compound, space group, case, measured, method, result
Sn4GeS10, R-3m, -, -, r2SCAN+rVV10, E_exf 7.6 meV/Å^2; IP of the freestanding monolayer 6.78 eV; 2D magnetization M2D of a freestanding layer 0 μB per nm²; calculated offset of the lowest direct gap above the band gap Eg in a free-standing single layer 0.00 eV; calculated Eg(monolayer) − Eg(bulk) 0.17 eV
monoclinic GeTcO4, No. 14, -, -, r²SCAN, V/N 10.2 Å³ per atom
monoclinic Ti6MnGe, No. 11, -, -, r²SCAN, crystallographic density Dx 5.28 g/cm^3; energy relative to competing phases 43 meV/atom; atomisation energy per atom 4.64 eV per atom; electronic density of states at the Fermi level N(EF) 0.78 per eV per atom
TiRuO4, I41md, -, -, r²SCAN, spin polarisation of the current along its most favourable direction 16 %; maximum altermagnetic spin splitting 0.66 eV; average altermagnetic spin splitting 0.216 eV; energy of the lowest non-altermagnetic order relative to the lowest altermagnetic order 21.7 meV per magnetic atom
monoclinic GeO2, No. 12, -, "GeO2 (rutile, P42/mnm): band gap = 4.68 eV (10 K, optical absorption)", DD-RSH-CAM with spin-orbit coupling, calculated band gap 7.60 eV
cubic SnCl2, No. 225, -, -, r²SCAN, modulus of rigidity (G) 12 GPa; Young's modulus (Y) 32 GPa
Li2Si2O5·10H2O, Aea2, -, -, r2SCAN+rVV10, crystallographic density Dx 1.95 g/cm^3; energy relative to competing phases 11 meV/atom; atomisation energy per atom 4.09 eV per atom
(501)-oriented orthorhombic PrH3 surface, No. 58, -, -, r²SCAN, surface energy 0.74 J/m2
orthorhombic CrIr2O7, No. 20, -, -, r2SCAN+rVV10, net magnetic moment μ 0.26 μB per atom
Mn2IrPt, P4/mmm, -, -, r²SCAN, modulus of rigidity (G) 107 GPa; Young's modulus (Y) 271 GPa
MgScGaHfO6, R3, no spin, -, r²SCAN, crystallographic density Dx 6.25 g/cm^3; atomisation energy per atom 6.36 eV per atom
(211)-oriented tetragonal Co2Si surface, No. 140, -, -, r²SCAN, surface energy 2.13 J/m2